Computed values

Calculations on monoclinic K2Ge2Se5 (P2_1/c, monoclinic) with r²SCAN+rVV10 yield a ΔEf of -0.79 eV per atom.

Calculations on orthorhombic Pt4In3Tl (Fmmm, orthorhombic) with rev-vdW-DF2 (remark: doubtful: it includes the strain energy of another functional's geometry) yield a ΔEf of -0.17 eV per atom.

With PET-OMat-S (machine-learned potential), we obtain for orthorhombic Cu2GeS3 (Imm2, orthorhombic) a ΔEf of -0.33 eV per atom. Experimentally, Cu2GeS3 (Cc) has a formation enthalpy of -214 kJ/mol (by electromotive force measurements).

Calculations on monoclinic Ga4N2PAs (Cm, monoclinic) with MS-B86bl (remark: doubtful: it includes the strain energy of another functional's geometry) yield a ΔEf of -0.05 eV per atom.

With r²SCAN, we obtain for rhombohedral CuTiNS (R-3m, rhombohedral) a ΔEf of -1.04 eV per atom.

With r²SCAN, we obtain for tetragonal TiTa4Re5 (P4/mmm, tetragonal) a ΔEf of -0.50 eV per atom.

With optPBE-vdW, we obtain for orthorhombic Y4Ga3Sn (Pmm2, orthorhombic) a ΔEf of -0.71 eV per atom.

With optB88-vdW, we obtain for monoclinic Ba2SrCaSe3S (C2/m, monoclinic) (C2/m order with 42% unlike pairs) (remark: doubtful: it includes the strain energy of another functional's geometry) a ΔEf of -2.19 eV per atom.